monoclinic Li4GeCO6 (space group C2, no. 5), at 16 gigapascals
functional: DFT (PBEsol)
V/N: 8.2 Å³ per atom

rhombohedral VTaC2 (space group R-3m, no. 166)
functional: DFT (PBEsol)
V/N: 10.0 Å³ per atom

orthorhombic CTiO4 (space group Pmn2_1, no. 31)
functional: DFT (PBE)
theoretical smallest direct gap: 0.722 eV

orthorhombic PbAu2ZrSe4 (space group Imm2, no. 44)
functional: r2SCAN meta-GGA
theoretical band-gap energy: 0.00 eV

orthorhombic FeRhPtAl (space group Pmmm, no. 47), at 4.5 gigapascals
functional: DFT-LDA
near-Fermi-level density of states (DOS, window half-width ≈ 0.2 eV): 1.041 states/eV per atom
average Fermi velocity: 2.529 10⁵ m/s
near-EF spin polarization: -62.97 %
max. atomic spin moment ms: 2.852 Bohr magnetons

monoclinic GeTi2O6 (space group C2, no. 5)
functional: DFT (PBEsol)
remark: doubtful
hole eff. mass (directional harmonic avg.): 2.714 m₀

trigonal InGa3Al2N6 (space group P3m1, no. 156), -2.4% equibiaxial strain in (0001)
functional: DFT (PBE)
electron effective mass: 0.21 m₀

tetragonal Sr2CaZr2O7 (space group I4mm, no. 107)
functional: DFT (PBE)
heat of formation: -3.17 eV atom⁻¹

NaPO3 (space group R-3c)
functional: HSE06@PBE
theoretical smallest direct gap: 5.821 eV

triclinic CdTaVO6 (space group P-1, no. 2), P-1 ordering, 33% unlike pairs
functional: PBE+U
remark: doubtful: it includes the strain energy of another functional's geometry
total energy with respect to the Cm-ordered phase: -8.397 meV per atom

hexagonal YSbTe4 (space group P-6m2, no. 187)
functional: DFT-LDA
near-Fermi-level density of states (DOS, window half-width ≈ 0.2 eV): 0.601 states/eV per atom

rutile tungsten(IV) oxide
functional: DFT-LDA
C33: 562.1 GPa
C44: 160.3 GPa
polycrystalline Poisson's ratio ν (Hill average): 0.295

rhombohedral indium gallium zinc oxide (InGaZnO4) (space group R3m, no. 160), ε_[11-20] = +0.8%, uniaxial
functional: DFT (PBE)
average transverse strain: -0.273 %

As2SeS2, 2D sheet, under an in-plane biaxial strain of -1%
functional: PET-OMat-S (machine-learned potential)
E_strain: 0.619 meV per atom
average in-plane stress (tensile positive): -0.187 N/m

trigonal SnMoS2Se2 (space group P3m1, no. 156), +0.8% equibiaxial strain in (0001)
functional: PBE+D3(BJ)
lattice parameter a: 3.460 Å
cell parameter along the c axis: 12.12 Å
ρ_calc: 5.771 g/cc
average nearest-neighbor distance: 2.560 Å
minimum distance from Sn to its nearest neighbors: 2.577 Å
first-shell Sn bond distance (max.): 2.689 Å

tetragonal NaCuTiN2 (space group P-4m2, no. 115)
functional: PET-MAD-S 1.6 (machine-learned potential)
C11: 175.9 GPa
C12: 97.17 GPa
C13: 22.19 GPa
C33: 93.27 GPa
C44: -0.15 GPa

GaAlAsSb (space group P3m1), at 0.5 GPa
functional: rSCAN
V/N: 25.6 Å³ per atom

C (space group Cmcm)
functional: CHGNet 0.3.0 (machine-learned potential)
remark: without LO-TO splitting
highest optical phonon frequency at Γ: 1204 cm⁻¹
lab value: C (diamond, Fd-3m): highest zone-centre phonon = 1332 cm⁻¹ (single crystal, T2g, Raman)

high quartz (silicon(IV) oxide), +2.4% equibiaxial strain in (10-10)
functional: r2SCAN meta-GGA
cell parameter along the c axis: 5.677 Å
ρ_calc: 2.379 g/cc
average nearest-neighbor distance: 1.617 Å
minimum distance from O to its nearest neighbors: 1.615 Å
first-shell O bond distance (max.): 1.625 Å
out-of-plane strain ε⊥ for the (10-10) orientation: -2.490 %
lab value: unstrained SiO2 (β-quartz, P6222): a = 5.01, c = 5.446 Å, density = 2.533 g/cm³

chalcopyrite CGSe, (001)-plane biaxial strain: +1.6%, cell clamped out of plane
functional: DFT (PBE)
remark: doubtful: so small a gap may close between the k-points
theoretical band-gap energy: 0.08 eV
lab value: unstrained CuGaSe2 (chalcopyrite, I-42d): band gap = 1.7 eV (298 K)

tetragonal CCOC (Ca2CuO2Cl2) (space group I4/mmm, no. 139)
functional: LDA+U
near-Fermi-level density of states (DOS, window half-width ≈ 0.2 eV): 0.114 states/eV per atom

cubic strontium titanium trioxide (space group Pm-3m, no. 221), ε_[110] = -1.2%, uniaxial
functional: DFT (PBEsol)
lowest zone-center optical phonon frequency (negative if imaginary): -90.16 cm⁻¹
average ε∞: 6.349
long-wavelength index of refraction (isotropic average): 2.520
lab value: unstrained SrTiO3 (cubic perovskite, Pm-3m): refractive index = 2.38 (at 633 nm, 298 K); unstrained SrTiO3 (perovskite, Pm-3m): electronic permittivity = 5.2

tetragonal TiSi5N8 (space group I-4, no. 82)
functional: GFN1-xTB (tight binding)
C33: 274.9 GPa
C44: 101.8 GPa

anatase (titanium(IV) oxide), -1% equibiaxial strain in (001)
functional: GFN1-xTB (tight binding)
remark: without LO-TO splitting
highest optical phonon frequency at Γ: 559 cm⁻¹
lab value: unstrained TiO2 (anatase, I41/amd): highest zone-centre phonon = 639 cm⁻¹ (powder, Raman)

rhombohedral Zr3Mo3Si2 (space group R32, no. 155)
functional: PET-OMAD-S (machine-learned potential)
Hill shear modulus: 79.68 GPa
E_VRH: 205.8 GPa
C11: 267.2 GPa
C12: 115.2 GPa
C13: 112.3 GPa
C33: 264.3 GPa

rhombohedral MoAsF (space group R3m, no. 160), ε = +2.25% along [1-100], all other strain components zero
functional: r2SCAN meta-GGA
remark: doubtful
electron effective mass: 0.97 m₀

trigonal TaReS3Se (space group P3m1, no. 156)
functional: PBE+D3(BJ)
ρ_calc: 8.237 g/cc
average nearest-neighbor distance: 2.446 Å
lattice parameter a: 3.275 Å
cell parameter along the c axis: 11.77 Å
mean bond length between the Ta site and its 6 nearest neighbours: 2.461 Å

GaAl3P3As (space group Cm), -1% biaxial strain in the (001) plane
functional: GLLB-SC
electron effective mass: 0.35 m₀

hexagonal LiIn7 (space group P-6m2, no. 187)
functional: DFT-LDA
heat of formation: -0.05 eV atom⁻¹

rhombohedral boron monophosphide (BP) (space group R-3m, no. 166)
functional: r²SCAN+D3(BJ)+SOC
B0: 171 GPa
lab value: BP (F-43m): bulk modulus = 173 GPa

trigonal WMoS3Se (space group P3m1, no. 156), +0.8% equibiaxial strain in (0001)
functional: PET-OMat-S+D3(BJ) (machine-learned potential)
E_strain: 1.839 meV per atom
direction-averaged in-plane stress σip (positive for tension): 2.007 GPa

monoclinic Ge2Si (space group C2/m, no. 12), +1% equibiaxial strain in (001)
functional: DFT (PBE)
V/N: 23.0 Å³ per atom